Lu2TiO5 (P21/c), nonmagnetic calculation by r²SCAN → V/N 11.8 A^3/atom
Ba3Cu2Ga (P21/m) by r²SCAN → V/N 35.5 A^3/atom
CdBe2O3 (Pbcn) by r²SCAN → V/N 9.1 A^3/atom
TiIn2Ge (Pc) by r²SCAN → V/N 21.5 A^3/atom
Cu4AlP2 (P3m1) by r2SCAN+rVV10 → V/N 14.8 A^3/atom
Mg2HfAs (Pm) by r2SCAN+rVV10 → V/N 21.2 A^3/atom
Ge2S4F (P21/c) by r2SCAN+rVV10 → V/N 23.2 A^3/atom
Au2Ge (Imma), nonmagnetic calculation by r²SCAN → V/N 19.5 A^3/atom
Mn2Nb9S6 (P-62m) by r2SCAN+rVV10 → V/N 18.2 A^3/atom
PdSnGe (C2/m) by r²SCAN → V/N 20.8 A^3/atom
Mn3WO6 (Pa-3) by r2SCAN+U → V/N 13.0 A^3/atom; vs lab value: Mn3WO6 (R-3): volume 11.96 Å³/atom (diffraction)
TiCo2Be (P4/mmm) by r²SCAN → V/N 11.0 A^3/atom
MnAlTaO6 (P42nm) by HSE06 → V/N 9.9 A^3/atom
Nb6C (P-1), nonmagnetic calculation by r²SCAN → V/N 16.5 A^3/atom
BaBi2O6 (P-31m) by r²SCAN → V/N 17.5 A^3/atom
CuMnTeO5F (Pna21) by r2SCAN+U → V/N 11.2 A^3/atom
YCr2As3 (P63/mmc) by r2SCAN+rVV10 → V/N 18.9 A^3/atom
NbCu4 (I-4) by r²SCAN → V/N 12.9 A^3/atom
In7Te (Fm-3m) by r²SCAN → V/N 28.0 A^3/atom
Cd4AlPTe4 (P21) by r2SCAN+rVV10 → V/N 31.1 A^3/atom
LaY2P3 (C2/m) by r2SCAN+rVV10 → V/N 24.4 A^3/atom
Cs2AgO(NO3) (Pca21) by r²SCAN → V/N 21.1 A^3/atom
Nb3V2Mn7 (R3m) by r²SCAN → V/N 13.9 A^3/atom
TlPd2TiO5 (Cmmm) by r²SCAN → V/N 12.8 A^3/atom
LaSc(BH4)6 (P-31c) by r2SCANh → V/N 10.4 A^3/atom
HfV4O6 (Pnma) by HSE06 → V/N 10.9 A^3/atom
GeSi2N4 (R-3) by r²SCAN → V/N 11.0 A^3/atom
Ta3V (Pmm2) by r²SCAN → V/N 17.2 A^3/atom
ZnGa2SiO6 (Cmcm) by r²SCAN → V/N 10.0 A^3/atom
zirconium titanate (P2/c) by r²SCAN → V/N 10.6 A^3/atom
CsRbTe (P-62m) by PBEsol → V/N 47.0 A^3/atom
Na4AlNH4 (Cmc21) by r2SCAN+rVV10 → V/N 12.9 A^3/atom